Calculated properties

Compound  Space group  System  Theory  Remark  Calculated band gap [eV]  lab value
ordered Mg0.5Cd0.5TiN2  Pc  -  DD-RSH-CAM  -  3.74  -
SiBiTe3  P-31m  sheet, 1 layer  HSEsol  -  1.91  bulk SiBiTe3 (R-3): band gap 0.25 eV (infrared absorption edge)
ZrTiSn  -  (001) film, slab thickness of about 8 Å, indexed in the ordered cell, Sn atoms nearest the surface replaced with Si  WC  -  0.00  -
(001) BaPtAl2 surface  Cmcm  3.7 Å slab  HSE12s  -  0.00  -
Zr3TaSe8  C2/m  -  TM  -  0.00  -
(100) In2TeS4 surface  I4/m  14.5 Å slab  HISS+SOC  -  2.74  -
(110) KHfO3 surface  C2/c  7.7 Å slab  PBEsol  -  2.90  -
YScGa  -  (100) film, slab thickness of about 8 Å, indexed in the ordered cell, Ga atoms nearest the surface replaced with In  HSE06  -  0.00  -
Zr2TiIr2RhIn3  Amm2  -  r²SCAN  -  0.00  -
Ba2Au2Sn  Immm  -  r²SCAN  -  0.00  -
TiSnGe2O8  Immm  -  WC  -  1.65  -
CsAuSe3  C2/c  -  r²SCAN  -  1.42  -
SrTl3  -  (111) film, about 8 Å thick  PBEsol+SOC  -  0.00  -
MgCuAs  P3m1  -  HSE12s  -  0.00  -
ordered ZrS0.5Se0.5Te  Pm  sheet, N = 4 layers  HSE06+D3(BJ)  doubtful  0.27  -
Cd2Sc3Ag  P4/mmm  -  r²SCAN  -  0.00  -
(11-20) Zr4GeC2As surface  P-6m2  6.7 Å slab  HSE06  -  0.00  -
ordered Sb2S0.5Te2.5  C2/m  -  N12-SX  -  0.31  -
V5Cr4  I4/mmm  (100) surface, 8.7 Å film  PBEsol  -  0.00  -
(100) Ti2Ta5 surface  I4/mmm  8.2 Å slab  HSE06  -  0.00  -
(001) Rb2TcBr2I4 surface  C2/m  18.9 Å slab  HSE06  -  0.00  -
TiSnTe4  Cmc21  -  rev-vdW-DF2  -  0.00  -
Ga6PSb5  C2  -  PBE0-1/3  -  2.08  -
(010) RhCu5Al6 surface  Cmmm  12.6 Å slab  optB88-vdW  -  0.00  -